DFT results

formula, symmetry, case, functional, atomic volume [A^3/atom], measured
O₂Zr, P4₂/nmc, -, PBEsol+SOC, 11.1, volume = 11.13 Å³/atom (diffraction)
Cr₂Rh₃Ru₃Zn₄, Pmmm, 1 + 1 superlattice, PBEsol, 13.0, -
Ba2ZrNbO6, P4/mmm, 1 + 1 superlattice, PBEsol, 14.1, -
CaLaSeTe, P4mm, 2 + 2 superlattice, r2SCAN, 30.5, -
ordered Sr₀.₅Ca₀.₅AuZn, Pmc2₁, 1 + 1 superlattice, HSE06, 23.1, -
PRuS, P2₁/c, -, PBEsol, 14.7, -
PtAlIn, P4/mmm, 2 + 2 superlattice, PBEsol, 19.3, -
AgPd₂Zn, P4/mmm, -, HSE06, 15.2, -